Calculated properties

[PBE+D3(BJ)] ZrTiBr3Cl3 (P31m), +0.5% biaxial strain in the (0001) plane: length of lattice vector a = 6.545 angstrom, length of lattice vector c = 5.962 angstrom, density = 3.643 g/cm^3, εzz (z normal to the (0001) plane) = -0.044 %
[PBEsol+D3+SOC] ordered Cd0.5Zn0.5Te (#156), biaxial ε∥ = -1%, (0001) plane: computed minimum direct energy gap = 0.292 eV
[PBEsol] Pt4Ni2Ge3 (Amm2): distance from Ge to its farthest first-shell neighbor = 2.700 angstrom
[GFN1-xTB (tight binding)] ordered W0.5Mo0.5S2 (#187), biaxial ε∥ = -1.5%, (0001) plane (remark: doubtful: it relaxed to a cell whose proportions differ from the given one's by over 8%): average volume per atom = 16.9 Å3/atom
[LDA] Al7As6Sb (I-4m2), on the lattice of Ga7As6Sb: computed minimum direct energy gap = 1.224 eV
[PET-OMat-S (machine-learned potential)] B4N3P (Cm): average volume per atom = 7.4 Å3/atom
[GFN1-xTB (tight binding)] Pd: average volume per atom = 15.8 Å3/atom [measured: volume = 14.71 Å³/atom (diffraction)]
[MACE-MPA-0 (machine-learned potential)] Ba2ZrSnO6 (#123): bulk modulus = 138 GPa
[PET-OMat-S (machine-learned potential)] Ru4Pt (#139): Voigt–Reuss–Hill shear modulus = 145.4 GPa, Young's modulus (Voigt–Reuss–Hill average) = 369.4 GPa, c11 = 530.0 GPa, c12 = 81.28 GPa, c13 = 194.1 GPa, c33 = 414.3 GPa
[PBE+D3(BJ)] SbTaBi2Cl2 (#187): average volume per atom = 23.9 Å3/atom
[LDA] Hg2Sb2Te5 (#164): computed bandgap energy = 0.00 eV
[PET-OMat-S+D3(BJ) (machine-learned potential)] In2Ga4AlP7 (Imm2): average volume per atom = 21.6 Å3/atom
[MACE-MPA-0 (machine-learned potential)] VMoC2 (#123): c44 = 126.0 GPa, νH = 0.296, polycrystalline longitudinal sound velocity = 8.857 km/s, polycrystalline shear wave velocity = 4.767 km/s, Debye temperature ΘD from the average sound velocity = 741.2 K
[rVV10] MoSTe (#156), biaxial ε∥ = -1%, (0001) plane: εzz (z normal to the (0001) plane) = 0.605 %
[rigid-ion Morse (force field)] MnZnO2 (#156), +1.6% strain applied along the [1-100] axis (remark: not the ground state): total energy per atom referenced to zero strain = 0.740 meV/atom, uniaxial stress (tension positive) = 1.168 GPa
[r2SCAN] Ta2NbPN2 (#6): length of lattice vector a = 5.534 angstrom, cell parameter along the b axis = 2.991 angstrom, length of lattice vector c = 5.583 angstrom, density = 10.63 g/cm^3, average nearest-neighbor distance = 2.148 angstrom, conventional unit-cell parameter β = 119.7 °
[LDA] MgCdZn2O4 (Pm), +2% uniaxial strain along [001], other dimensions held: average nearest-neighbor distance = 1.983 angstrom, shortest center-to-vertex distance in the Cd coordination polyhedron = 2.148 angstrom, distance from Cd to its farthest first-shell neighbor = 2.201 angstrom
[HSE06@PBE] hexagonal GeSb4Te7, biaxial ε∥ = -2.4%, (0001) plane (remark: doubtful: the step to a band edge, which was taken from another method's bands, may not hold here): computed minimum direct energy gap = 0.410 eV
[PBEsol] PtNi3 (#166), without spin polarization: length of lattice vector a = 2.599 angstrom, length of lattice vector c = 48.44 angstrom, density = 13.05 g/cm^3, average nearest-neighbor distance = 2.460 angstrom
[SevenNet-l3i5 (machine-learned potential)] In4SbAs3 (P-43m): bulk modulus = 43 GPa
[r2SCAN] ordered InP0.2As0.8 (#119): average volume per atom = 27.9 Å3/atom
[PBE] VGe2As, free-standing 2D crystal, both in-plane lattice constants changed by -1%: computed bandgap energy = 0.00 eV
[MACE-MPA-0 (machine-learned potential)] BaAg5 (P6/mmm): formation enthalpy = -0.10 eV/atom
[HSE06] AlCu2InO4 (#164): computed bandgap energy = 2.09 eV